Calculated properties

- hcp zinc: r²SCAN density of states within about 0.2 eV of the Fermi level 0.173 states/eV per atom, mean Fermi velocity 15.16 10⁵ m/s, Drude plasma energy (mean over directions) 9.243 eV, Drude plasma energy (in the basal plane) 8.526 eV, Drude plasma energy (along c) 10.53 eV, resistivity times mean free path, ρλ (mean over directions) 9.467 10⁻¹⁶ Ω m² [observed: plasma energy = 10 eV, plasma energy = 10.01 eV]
- Nb3In [Pm-3n]: r2SCAN+SOC density of states within about 0.2 eV of the Fermi level 1.473 states/eV per atom
- HfZrCSi [P4/mmm]: AM05 density of states within about 0.2 eV of the Fermi level 0.184 states/eV per atom, mean Fermi velocity 4.280 10⁵ m/s
- Nb3WAl2C2 [P3m1]: WC density of states within about 0.2 eV of the Fermi level 0.370 states/eV per atom
- NaCl-type scandium monosulfide: PW91 density of states within about 0.2 eV of the Fermi level 0.543 states/eV per atom, mean Fermi velocity 7.114 10⁵ m/s, Drude plasma energy (mean over directions) 6.503 eV, resistivity times mean free path, ρλ (mean over directions) 8.746 10⁻¹⁶ Ω m²
- Nb2CSn MAX phase: GGA-PBEsol density of states within about 0.2 eV of the Fermi level 0.437 states/eV per atom
- hcp yttrium, pressure: 1.5 GPa: r²SCAN density of states within about 0.2 eV of the Fermi level 1.816 states/eV per atom, mean Fermi velocity 2.903 10⁵ m/s, Drude plasma energy (mean over directions) 4.064 eV, Drude plasma energy (in the basal plane) 3.336 eV, Drude plasma energy (along c) 5.225 eV, resistivity times mean free path, ρλ (mean over directions) 10.50 10⁻¹⁶ Ω m²
- fcc silver, biaxial ε∥ = -0.75%, (001) plane: GGA-PBEsol (remark: doubtful) density of states within about 0.2 eV of the Fermi level 0.263 states/eV per atom
- CuAl2-type AgIn2, biaxial ε∥ = +0.5%, (001) plane: AM05 density of states within about 0.2 eV of the Fermi level 0.396 states/eV per atom
- W2IrCu [Pmm2], in the W2IrPt lattice: GGA-PBE density of states within about 0.2 eV of the Fermi level 0.666 states/eV per atom, mean Fermi velocity 3.892 10⁵ m/s
- Zr2RuB [P63/mmc]: AM05 density of states within about 0.2 eV of the Fermi level 0.850 states/eV per atom
- W3Ag [Pm-3m]: LDA density of states within about 0.2 eV of the Fermi level 0.572 states/eV per atom, mean Fermi velocity 6.213 10⁵ m/s
- SrSn2Si2 [P-3m1], in the SrAl2Si2 lattice: r²SCAN density of states within about 0.2 eV of the Fermi level 0.379 states/eV per atom
- B2 ruthenium aluminide, under +3% shear between [110] and [001]: GGA-PBEsol density of states within about 0.2 eV of the Fermi level 0.777 states/eV per atom, mean Fermi velocity 5.647 10⁵ m/s, Drude plasma energy (mean over directions) 7.876 eV, resistivity times mean free path, ρλ (mean over directions) 5.530 10⁻¹⁶ Ω m², energy relative to the unstrained cell 5.034 meV/atom, shear stress 4.099 GPa
- Au2CuIn [P-6m2]: r2SCAN+D3(BJ) density of states within about 0.2 eV of the Fermi level 0.241 states/eV per atom
- niobium [Im-3m], biaxial ε∥ = -0.75%, (001) plane: GGA-PBE density of states within about 0.2 eV of the Fermi level 1.488 states/eV per atom, mean Fermi velocity 5.697 10⁵ m/s, Drude plasma energy (mean over directions) 9.427 eV, Drude plasma energy (in the basal plane) 9.464 eV, Drude plasma energy (along c) 9.352 eV, resistivity times mean free path, ρλ (mean over directions) 3.826 10⁻¹⁶ Ω m² [observed: unstrained Nb (Im-3m): plasma energy = 7.21 eV (from infrared Drude fit, optical), plasma energy = 7.91 eV (from infrared Drude fit, optical), product of resistivity and mean free path = 3.72 10⁻¹⁶ Ω m² (the material constant of Mayadas et al.)]
- C15 SrIr2, +3% biaxial (001) strain at constant perpendicular cell length: rVV10 density of states within about 0.2 eV of the Fermi level 1.090 states/eV per atom
- Li2PtGa [F-43m]: GGA-PBEsol density of states within about 0.2 eV of the Fermi level 0.335 states/eV per atom, mean Fermi velocity 8.752 10⁵ m/s, shear modulus (Hill average) 36.56 GPa, Young's modulus (Hill average) 96.94 GPa, elastic constant C11 111.9 GPa, elastic constant C12 83.13 GPa
- Sc3BTl [Pm-3m]: LAK density of states within about 0.2 eV of the Fermi level 0.823 states/eV per atom
- TaZrC2 [I41/amd]: r²SCAN density of states within about 0.2 eV of the Fermi level 0.264 states/eV per atom
- fcc copper, [111] axis strained by +3%, remaining dimensions unchanged: GGA-PBE density of states within about 0.2 eV of the Fermi level 0.296 states/eV per atom, mean Fermi velocity 11.19 10⁵ m/s, Drude plasma energy (mean over directions) 8.973 eV, Drude plasma energy (in the basal plane) 8.991 eV, Drude plasma energy (along c) 8.937 eV, resistivity times mean free path, ρλ (mean over directions) 6.886 10⁻¹⁶ Ω m² [observed: unstrained Cu (Fm-3m): plasma energy = 9.3 eV (optical constants), plasma energy = 8.7 eV (Drude fit with constant interband permittivity), plasma energy = 8.76 eV (Drude fit to optical data)]
- VWCN [R3m]: RPBE density of states within about 0.2 eV of the Fermi level 0.453 states/eV per atom, mean Fermi velocity 4.394 10⁵ m/s
- Hf2ZrC2N [P3m1]: r²SCAN density of states within about 0.2 eV of the Fermi level 0.153 states/eV per atom, shear modulus (Hill average) 194.7 GPa, Young's modulus (Hill average) 464.0 GPa, elastic constant C11 511.4 GPa, elastic constant C12 121.0 GPa, elastic constant C13 123.1 GPa
- TaRuN [P4/nmm]: GGA-PBEsol density of states within about 0.2 eV of the Fermi level 0.691 states/eV per atom, shear modulus (Hill average) 170.3 GPa, Young's modulus (Hill average) 433.9 GPa, elastic constant C11 562.3 GPa, elastic constant C12 271.6 GPa, elastic constant C13 192.8 GPa